Simulation summary

MACE-MPA-0 (machine-learned potential) gives BaRbSb in #194 (remark: without LO-TO splitting) a highest Γ-point phonon frequency of 102 1/cm.
PBEsol predicts that WSi in #129 (-1% uniaxial strain along [100]) (remark: without LO-TO splitting) has a highest Γ-point phonon frequency of 386 1/cm.
MACE-MPA-0 (machine-learned potential) gives AlPtSr<sub>2</sub> in #160 (-1% uniaxial strain along [11-20]) (remark: without LO-TO splitting) a highest Γ-point phonon frequency of 275 1/cm.
EAM (force field) predicts that Ta2CuPdAl2 in C2/m (remark: doubtful: it relaxed to a cell whose proportions differ from the given one's by over 8%; without LO-TO splitting) has a highest Γ-point phonon frequency of 434 1/cm.
PBEsol gives Cu<sub>5</sub>Be<sub>3</sub>S<sub>6</sub>Se<sub>2</sub> in #156 (remark: without LO-TO splitting) a highest Γ-point phonon frequency of 564 1/cm.
r²SCAN gives Ba2Cu2Cd2S5 in C2/m (remark: without LO-TO splitting) a highest Γ-point phonon frequency of 300 1/cm.
PBEsol predicts that ordered Sn<sub>0.8</sub>Ge<sub>0.2</sub>Te in #79 (remark: without LO-TO splitting) has a highest Γ-point phonon frequency of 121 1/cm.
PBEsol predicts that Zn5SSe4 in R3m (+2.4% biaxial strain in the (11-20) plane, other dimensions held) (remark: without LO-TO splitting) has a highest Γ-point phonon frequency of 294 1/cm.
r²SCAN gives PdIrO<sub>4</sub> in #65 (remark: without LO-TO splitting) a highest Γ-point phonon frequency of 726 1/cm.
PBEsol gives GaAgAuPd in #119 (remark: without LO-TO splitting) a highest Γ-point phonon frequency of 187 1/cm.
HSE06 predicts that InGa3P3As in Amm2 (-1% uniaxial strain along [001]) (remark: without LO-TO splitting) has a highest Γ-point phonon frequency of 366 1/cm.
PBEsol gives RbCs<sub>2</sub>AsF<sub>6</sub> in #225 (-0.8% uniaxial strain along [110]) (remark: without LO-TO splitting) a highest Γ-point phonon frequency of 473 1/cm.
GFN1-xTB (tight binding) gives ordered InP<sub>0.5</sub>As<sub>0.5</sub> in #156 (+2.4% biaxial strain in the (0001) plane) (remark: without LO-TO splitting) a highest Γ-point phonon frequency of 333 1/cm.
MACE-MPA-0 (machine-learned potential) predicts that SnCoIn<sub>2</sub> in #194 (remark: without LO-TO splitting) has a highest Γ-point phonon frequency of 142 1/cm.
GFN1-xTB (tight binding) predicts that GeC in P-6m2 (remark: without LO-TO splitting) has a highest Γ-point phonon frequency of 906 1/cm.
PBEsol gives Ag<sub>2</sub>SiSeTe<sub>2</sub> in #36 (remark: without LO-TO splitting) a highest Γ-point phonon frequency of 368 1/cm.
r²SCAN predicts that Ru<sub>2</sub>LaSi<sub>2</sub>N in #139 (+3% uniaxial strain along [110], other dimensions held) (remark: without LO-TO splitting) has a highest Γ-point phonon frequency of 933 1/cm.
PET-OMat-S (machine-learned potential) gives NiSbAs in #31 (remark: without LO-TO splitting) a highest Γ-point phonon frequency of 253 1/cm.
PBE0 gives Sc3InAlN5 in Imm2 (remark: without LO-TO splitting) a highest Γ-point phonon frequency of 711 1/cm.
PBEsol predicts that double perovskite BiInCs<sub>2</sub>Cl<sub>6</sub> (remark: without LO-TO splitting) has a highest Γ-point phonon frequency of 240 1/cm.
PBEsol gives Hg<sub>2</sub>Be<sub>3</sub>Se<sub>3</sub>Te<sub>2</sub> in #8 (remark: without LO-TO splitting) a highest Γ-point phonon frequency of 510 1/cm.
HSE06 predicts that WSnO4 in Pnna (remark: without LO-TO splitting) has a highest Γ-point phonon frequency of 1000 1/cm. In experiments on it, the highest zone-centre phonon is 778 cm⁻¹ (powder, micro-Raman spectroscopy).
r²SCAN gives InSb (remark: without LO-TO splitting) a highest Γ-point phonon frequency of 174 1/cm. In experiments on it, the highest zone-centre phonon is 184.8 cm⁻¹.
SevenNet-l3i5 (machine-learned potential) predicts that RhPd<sub>2</sub>Fe in #119 (at 4 GPa) (remark: without LO-TO splitting) has a highest Γ-point phonon frequency of 213 1/cm.